Rh2GaGe (space group Fm-3m) was studied in r2SCAN (remark: without LO-TO splitting), where its highest-frequency Γ mode without LO–TO splitting equals 188 1/cm.
GaAl3P3Sb (space group Cm) (at 4 GPa) was studied in PBEsol (remark: without LO-TO splitting), where its highest-frequency Γ mode without LO–TO splitting equals 450 1/cm.
Within r2SCAN, ordered Rb$_{0.5}$Na$_{0.5}$Mg$_{0.25}$Zn$_{0.75}$As (space group #42) (under an applied pressure of 1.5 GPa) (remark: without LO-TO splitting) is found to have a highest-frequency Γ mode without LO–TO splitting of 313 1/cm.
PbAl$_2$Fe$_3$ (space group #164) was studied in PET-OMat-S (machine-learned potential) (remark: without LO-TO splitting), where its highest-frequency Γ mode without LO–TO splitting equals 296 1/cm.
Al$_2$Ga$_5$P$_3$Sb$_4$ (space group #160) ((0001) biaxial strain, ε$_∥$ = +3%, ε$_⊥$ = 0) was studied in PBEsol (remark: without LO-TO splitting), where its highest-frequency Γ mode without LO–TO splitting equals 414 1/cm.
Ge$_6$SiC (space group #156) was studied in r2SCAN (remark: without LO-TO splitting), where its highest-frequency Γ mode without LO–TO splitting equals 645 1/cm.
RuNbTaN$_3$ (space group #38) was studied in PBEsol (remark: without LO-TO splitting), where its highest-frequency Γ mode without LO–TO splitting equals 606 1/cm.
Experiment gives unstrained CdSe (wurtzite, P63mc) a zone-centre TO phonon of 170 cm⁻¹ (E1). Within PBEsol, CdSe (space group Fm-3m) (+2.4% biaxial strain in the (110) plane, other dimensions held) (remark: without LO-TO splitting) is found to have a highest-frequency Γ mode without LO–TO splitting of 84 1/cm.
Nb$_5$Cu (space group #65) was studied in PET-OMat-S (machine-learned potential) (remark: without LO-TO splitting), where its highest-frequency Γ mode without LO–TO splitting equals 214 1/cm.
Zn$_2$PdY$_3$ (space group #123) was studied in PET-OMat-S (machine-learned potential) (remark: without LO-TO splitting), where its highest-frequency Γ mode without LO–TO splitting equals 163 1/cm.
ordered Ga$_{0.8}$Al$_{0.2}$P$_{0.8}$Sb$_{0.2}$ (space group #44) (-2% equibiaxial strain in (001)) was studied in PBEsol (remark: without LO-TO splitting), where its highest-frequency Γ mode without LO–TO splitting equals 448 1/cm.
Within PBEsol, Ag$_2$SiS$_3$ (space group #9) (under an applied pressure of 6 GPa) (remark: without LO-TO splitting) is found to have a highest-frequency Γ mode without LO–TO splitting of 601 1/cm.
Ga$_3$NPSb (space group #156) (under an applied pressure of 4 GPa) was studied in r2SCAN (remark: without LO-TO splitting), where its highest-frequency Γ mode without LO–TO splitting equals 597 1/cm.
AgLiSe (space group #194) was studied in LDA (remark: doubtful: it relaxed to a cell whose proportions differ from the given one's by over 8%; without LO-TO splitting), where its highest-frequency Γ mode without LO–TO splitting equals 370 1/cm.
Cd$_2$KCsSPo$_2$ (space group #8) ((001) biaxial strain, ε$_∥$ = +3.6%, ε$_⊥$ = 0) was studied in PBEsol (remark: without LO-TO splitting), where its highest-frequency Γ mode without LO–TO splitting equals 290 1/cm.
Within PBEsol+D3, GeNH$_6$F (space group #160) (remark: without LO-TO splitting) is found to have a highest-frequency Γ mode without LO–TO splitting of 2826 1/cm.
NbTaGe$_3$As (space group #8) was studied in PBEsol (remark: without LO-TO splitting), where its highest-frequency Γ mode without LO–TO splitting equals 268 1/cm.
Within PBEsol, Al$_2$In$_4$PSb$_5$ (space group #156) (remark: without LO-TO splitting) is found to have a highest-frequency Γ mode without LO–TO splitting of 321 1/cm.
ScGe$_2$ (space group #63) (+2% equibiaxial strain in (001)) was studied in PET-OMat-S (machine-learned potential) (remark: without LO-TO splitting), where its highest-frequency Γ mode without LO–TO splitting equals 253 1/cm.
MgZr$_3$ (space group #47) (using the Zr$_3$Zn cell parameters) was studied in HISS (remark: without LO-TO splitting), where its highest-frequency Γ mode without LO–TO splitting equals 284 1/cm.
Within HSE06, CaF2-type NiSi$_2$ (-2.25% equibiaxial strain in (110)) (remark: without LO-TO splitting) is found to have a highest-frequency Γ mode without LO–TO splitting of 373 1/cm.
Within MACE-MPA-0 (machine-learned potential), MgZn3Se4 (space group Pm) (remark: without LO-TO splitting) is found to have a highest-frequency Γ mode without LO–TO splitting of 274 1/cm.
Within SevenNet-l3i5 (machine-learned potential), gamma-CuTi (remark: without LO-TO splitting) is found to have a highest-frequency Γ mode without LO–TO splitting of 288 1/cm.
When unstrained GeO2 (rutile-type, P42/mnm) is measured, the highest zone-centre phonon is 873 cm⁻¹ (300 K, micro-Raman spectroscopy). Within PBEsol, rutile GeO2 (space group P42/mnm) (+1.5% shear strain between [001] and [100]) (remark: without LO-TO splitting) is found to have a highest-frequency Γ mode without LO–TO splitting of 817 1/cm.
Hf2CrRh (space group P4/mmm) was studied in r2SCAN (remark: without LO-TO splitting), where its highest-frequency Γ mode without LO–TO splitting equals 240 1/cm.
Within PET-MAD-S 1.6 (machine-learned potential), Au$_4$CuY (space group #160) (remark: without LO-TO splitting) is found to have a highest-frequency Γ mode without LO–TO splitting of 236 1/cm.
Within PBEsol, Sn$_2$ZrO$_6$ (space group #162) (remark: without LO-TO splitting) is found to have a highest-frequency Γ mode without LO–TO splitting of 697 1/cm.
Al$_2$NiAgTi$_2$ (space group #187) was studied in SevenNet-l3i5 (machine-learned potential) (remark: without LO-TO splitting), where its highest-frequency Γ mode without LO–TO splitting equals 313 1/cm.
Zr$_2$La$_2$O$_5$Se$_2$ (space group #139) (under an applied pressure of 6 GPa) was studied in PET-MAD-S 1.6 (machine-learned potential) (remark: without LO-TO splitting), where its highest-frequency Γ mode without LO–TO splitting equals 863 1/cm.
Within PBEsol, ordered W$_{0.4}$Mo$_{0.6}$C (space group #187) (remark: without LO-TO splitting) is found to have a highest-frequency Γ mode without LO–TO splitting of 739 1/cm.
As measured, AlN (F-43m) has a highest zone-centre phonon of 646 cm⁻¹ (film, infrared spectroscopic ellipsometry). Within r²SCAN+D3(BJ)-ATM, AlN (space group Fm-3m) (-3.6% biaxial strain in the (001) plane, other dimensions held) (remark: without LO-TO splitting) is found to have a highest-frequency Γ mode without LO–TO splitting of 623 1/cm.
Within MACE-MPA-0 (machine-learned potential), NaBVO$_4$ (space group #82) (remark: without LO-TO splitting) is found to have a highest-frequency Γ mode without LO–TO splitting of 850 1/cm.